Simulation summary

hexagonal indium nitride, 20 GPa by PBEsol => B0 222 GPa [experimental value: InN (wurtzite, P63mc) at ambient pressure: bulk modulus 139 GPa (from measured elastic constants)]
zincblende zinc oxide, under uniaxial strain of +1% in the [001] direction by PBEsol => B0 146 GPa [experimental value: unstrained ZnO (wurtzite, P63mc): bulk modulus 142.56 GPa (single crystal, 298 K, adiabatic, Hill average, ultrasonic pulse)]
ordered Mg0.5Hg0.5S (P-4m2, No. 115), ε_biax = +1% in the (001) plane by PBEsol => B0 57 GPa
tin telluride (SnTe) (R3m, No. 160) by PBEsol => B0 47 GPa [experimental value: SnTe (cubic, Fm-3m): bulk modulus 43.5 GPa (300 K)]
chalcopyrite GaP0.5As0.5 by PET-OMAD-S (machine-learned potential) => B0 71 GPa
TaMo2 (P-3m1, No. 164) by r2SCAN => B0 250 GPa
HfZrCSi (P4/mmm) by PET-OMat-S (machine-learned potential) => B0 150 GPa
rocksalt calcium oxide (Fm-3m, No. 225), 8 GPa by PBEsol => B0 150 GPa [experimental value: CaO (Fm-3m) at ambient pressure: bulk modulus 111.2 GPa (powder)]
Ru2IrNi (P-6m2, No. 187) by PET-OMAD-S (machine-learned potential) => B0 303 GPa
zincblende germanium carbide (F-43m, No. 216) by LDA => B0 195 GPa
rocksalt scandium nitride (Fm-3m, No. 225), 3 GPa by PBEsol => B0 226 GPa [experimental value: ScN (Fm-3m): bulk modulus 221 GPa (powder, synchrotron XRD in a diamond anvil cell to 53.9 GPa)]
ScPd2Ga (Fm-3m) by PBEsol => B0 146 GPa
MgHgZnTe3 (P3m1, No. 156) by PBEsol => B0 42 GPa
K8Se3S (Pm-3m) by PET-OMAD-S (machine-learned potential) => B0 18 GPa
W2Al3 (I4/mmm, No. 139) by PET-OMAD-S (machine-learned potential) => B0 158 GPa
VPd2 (Immm, No. 71) by PBEsol => B0 225 GPa
Be5Co (F-43m, No. 216) by PBEsol => B0 155 GPa
rocksalt strontium sulfide by PET-OMAD-S (machine-learned potential) => B0 51 GPa [experimental value: bulk modulus 58 GPa]
rock-salt BaO (Fm-3m) by PBEsol => B0 78 GPa [experimental value: bulk modulus 66.2 GPa (halite, isothermal)]
AuAg2In (P-3m1, No. 164) by r2SCAN => B0 90 GPa
rocksalt rubidium iodide by PBEsol => B0 11 GPa [experimental value: bulk modulus 10.49 GPa (298 K, isothermal)]
titanium (Ti) (Fm-3m, No. 225) by PBE => B0 108 GPa [experimental value: Ti (P63/mmc): bulk modulus 105.1 GPa (300 K)]
wurtzite cadmium sulfide (P6_3mc, No. 186), 4.5 GPa by PBEsol => B0 81 GPa [experimental value: CdS (P63mc) at ambient pressure: bulk modulus 59 GPa]
L12 scandium trialuminide, 15 GPa by PBEsol => B0 148 GPa [experimental value: ScAl3 (L12 ordered cubic, Pm-3m) at ambient pressure: bulk modulus 91.5 GPa (298 K)]